Simulation summary

Task: estimate the LDA result for CaMgW₂O₈ (I4̄).
Answer: one-third of the trace of the high-frequency dielectric tensor 4.280, long-wavelength index of refraction (isotropic average) 2.069 and linear birefringence (e-ray index minus o-ray index) 0.032

Q: What does rev-vdW-DF2 give for Cu₂ZnZrS₂Te₂ (Fmm2) (pressure: 4 GPa)?
A: The volume is 21.8 Å^3/atom.

Task: estimate the PBEsol+U result for CaZn₂O₃ (P6₃mc).
Answer: calculated band gap 1.92 eV

Q: What does r²SCAN give for hexagonal PtSn (biaxially strained by +0.8% in the (112̄0) plane)?
A: The a-axis length is 4.151 Å, the length of lattice vector c is 5.521 Å, the calculated density is 12.76 g/cm^3, the average nearest-neighbor distance is 2.756 Å, the shortest Sn nearest-neighbour distance is 2.756 Å and the largest Sn–ligand distance in the first coordination shell is 2.758 Å.
In experiments on unstrained PtSn (NiAs type, P63/mmc), a = 4.11 Å. In experiments on unstrained PtSn (niggliite, nickeline group, P63/mmc), the density is 13.18 g/cm³.

Task: estimate the HISS+SOC result for K₄TeSe (P4/mmm) (remark: without LO-TO splitting).
Answer: highest optical phonon frequency at Γ 148 cm⁻¹

Q: What does HSE06 give for Rb₄H₄TeSSe₂ (Cm)?
A: The volume is 31.0 Å^3/atom.

Q: What does r²SCAN give for Ag₃SeF (R3)?
A: The mh* (harmonic average over directions) is 0.804 m0.

Q: What does HSE06 give for SrRuO₃ (Imma)?
A: The density of states N(E) averaged over approximately EF ± 0.2 eV is 0.175 states/eV per atom, the spin polarization around the Fermi energy is -100 % and the max. atomic spin moment ms is 1.262 μ_B.
Measurements on SrRuO3 (Pnma) find an ordered moment of 1.4 μB (for Ru, at a low temperature, by neutron diffraction, on a powder).